DFT results

Calculations on TaAg8 (I4/mmm) with SevenNet-0 (machine-learned potential) yield an elastic constant C44 of 26.16 GPa, a Poisson's ratio (Hill average) of 0.410, a longitudinal speed of sound in a polycrystal of 3.383 km/s, a transverse speed of sound in a polycrystal of 1.318 km/s and an elastic Debye temperature of 170.4 K. With DFT (PBEsol), we obtain for orthorhombic Ti₂W₂Co₂NiPt (Cmmm) an energy of formation of -0.23 eV per atom. Calculations on TaMnIr2 (Pmmm) (+1.5% biaxial strain in the (001) plane, other dimensions held) with PET-OMat-S (machine-learned potential) (remark: not the ground state) yield an energy relative to the unstrained cell of 10.86 meV/atom and a mean in-plane stress, positive in tension of 7.724 GPa. With HSE03, we obtain for rhombohedral Sc₂AsSb (R3̄m) (remark: doubtful: it includes the strain energy of another functional's geometry) an energy relative to the P63/mmc structure of 12.61 meV/atom. With mBEEF, we obtain for tetragonal Mo₂B (+1.5% (100) biaxial strain) a density of states within about 0.2 eV of the Fermi level of 0.638 states/eV per atom. With r2SCAN+rVV10, we obtain for tetragonal Ti-Cu-Ni compound Ti₄CuNi (P4/mmm) (under 2 GPa pressure) a volume of 14.5 Å³ per atom. Calculations on monoclinic mercury zinc selenide Hg₃Zn₂Se₅ (Cm) with hybrid DFT (HSE06) yield a lattice constant a of 14.03 Å, a lattice constant b of 4.219 Å, a lattice constant c of 10.37 Å, a density of 6.991 g/cm³, a mean distance to the nearest neighbour of 2.531 Å and a β of the conventional cell of 119.3 °. With vdW-DF-cx, we obtain for tetragonal lanthanum chromium oxide LaCrO₄ (I4₁/a) (spins antiparallel between neighbouring (001) planes) a density of states within about 0.4 eV of the Fermi level of 0.409 states/eV per atom and a largest spin moment on one atom of 0.838 μB. With hybrid DFT (HSE06), we obtain for monoclinic cadmium chloride CdCl₃ (C2) (remark: doubtful) a hole mass (harmonic mean over directions) of 3.798 m_e. With DFT (PBEsol), we obtain for orthorhombic Ta-Co-Ni-Al compound TaCoNiAl₅ (Pmm2) a density of states within about 0.2 eV of the Fermi level of 0.470 states/eV per atom, a shear modulus (Hill average) of 82.90 GPa, a Young's modulus (Hill average) of 209.6 GPa, a Poisson's ratio (Hill average) of 0.264, a longitudinal speed of sound in a polycrystal of 6.290 km/s and a transverse speed of sound in a polycrystal of 3.560 km/s. With LAK, we obtain for γ-TiAl (P4/mmm) a volume of 16.4 Å³ per atom. Calculations on trigonal BaVSbO₆ (P312) with PET-OMAD-S (machine-learned potential) yield an elastic constant C44 of 32.41 GPa, a Poisson's ratio (Hill average) of 0.322, a longitudinal speed of sound in a polycrystal of 5.236 km/s, a transverse speed of sound in a polycrystal of 2.685 km/s and an elastic Debye temperature of 364.9 K. With vdW-DF2, we obtain for rhombohedral magnesium zinc telluride Mg₄ZnTe₅ (R3m) a hole mass (harmonic mean over directions) of 0.337 m_e. Calculations on orthorhombic copper cobalt oxide Cu₂CoO₃ (Pmmn) with SCAN (remark: doubtful) yield a density of states within about 0.4 eV of the Fermi level of 0.219 states/eV per atom, a spin polarisation near the Fermi level of -5.09 % and a largest spin moment on one atom of 2.584 μB. Calculations on Bi2InS4I (C2/m) (-3% biaxial strain in the (001) plane) with DFT (r2SCAN) yield a mean electron mass of 0.38 electron masses. Calculations on tetragonal Pt-Au-Cd compound Pt₃AuCd₄ (P4/mmm) with BEEF-vdW yield a volume of 18.6 Å³ per atom. Calculations on orthorhombic Cu₄Hg₂SiGeS₈ (Amm2) with DFT (PBEsol) yield an energy of formation of -0.40 eV per atom. With SevenNet-l3i5+D3(BJ) (machine-learned potential), we obtain for cubic Sr₂NF (Fd3̄m) a shear modulus (Hill average) of 35.12 GPa, a Young's modulus (Hill average) of 87.50 GPa, an elastic constant C11 of 102.0 GPa, an elastic constant C12 of 35.04 GPa, an elastic constant C44 of 36.27 GPa and a Poisson's ratio (Hill average) of 0.246. When VCl3 (R-3) is measured, the band gap is 2.08 eV (film, 1 layer, 4.3 K, scanning tunnelling spectroscopy). With MS2, we obtain for monoclinic vanadium chloride VCl₃ (C2/m) a theoretical band gap of 0.98 eV. When C4H6N2O4 (P-1) at ambient pressure is measured, the volume is 9.08 Å³/atom (150 K, diffraction). With PET-MAD-S 1.6+D3(BJ) (machine-learned potential), we obtain for triclinic C₄H₆N₂O₄ (P1̄) (under 3 GPa pressure) a volume of 7.7 Å³ per atom. With PET-MAD-S 1.6 (machine-learned potential), we obtain for WMoS2Se2 (P3m1) (remark: doubtful: it includes the strain energy of another functional's geometry) an energy of formation of -0.82 eV per atom. With DFT-LDA, we obtain for tetragonal tantalum aluminum germanide TaAlGe (I4mm) (using the WAlGe cell parameters) a density of states within about 0.2 eV of the Fermi level of 0.778 states/eV per atom and a mean Fermi velocity of 3.665 10⁵ m/s. With DFT-LDA, we obtain for RuF2I2 (Cmmm) a largest spin moment on one atom of 1.151 μB. With DFT (r2SCAN), we obtain for Zr5W2 (R-3m) (remark: doubtful: the cells may differ in a second way, such as a distortion that only some of them made, so their differences needn't come from the stated change) an elastic constant C33 of 213.5 GPa and an elastic constant C44 of 30.56 GPa.